CGe<sub>4</sub>PbSi<sub>4</sub> in R3m; PET-MAD-S 1.6 (machine-learned potential); volume 20.8 Å³ per atom
I<sub>4</sub>MgPb in R-3m; rev-vdW-DF2; volume 37.4 Å³ per atom
K3NaCrCl6 in R-3m; PET-OMat-S (machine-learned potential); volume 30.1 Å³ per atom
MgO<sub>3</sub>Zn<sub>2</sub> in C2/m, +1.6% uniaxial strain parallel to [100]; GGA-PBEsol; volume 9.7 Å³ per atom
titanium orthosilicate in Pmn2<sub>1</sub>; MACE-MPA-0 (machine-learned potential); volume 9.3 Å³ per atom
Mo<sub>4</sub>S<sub>5</sub>Se<sub>3</sub> in Pm, Pm chemical order, 35% hetero-pairs; PBE+D3(BJ); volume 18.1 Å³ per atom
GeSiTi in Fdd2, external pressure of 1.5 GPa; GGA-PBE; volume 15.0 Å³ per atom
rutile iron difluoride; PET-OMat-S (machine-learned potential); volume 12.8 Å³ per atom [experiment: volume 12.16 Å³/atom (diffraction)]
Sn2Si4C3Ge3 in Cm, -1.2% biaxial strain in the (010) plane; PET-OMat-S (machine-learned potential); volume 17.2 Å³ per atom
PdNiGeSi in Pm, +1.5% biaxial strain in the (001) plane; PET-OMat-S (machine-learned potential); volume 14.5 Å³ per atom
AuCoNi<sub>2</sub>Si<sub>4</sub> in Pm, under biaxial strain of -2% in the (001) plane; GGA-PBEsol; volume 12.6 Å³ per atom
Al<sub>2</sub>CdO<sub>6</sub>Sn in P-3m1; rev-vdW-DF2; volume 11.8 Å³ per atom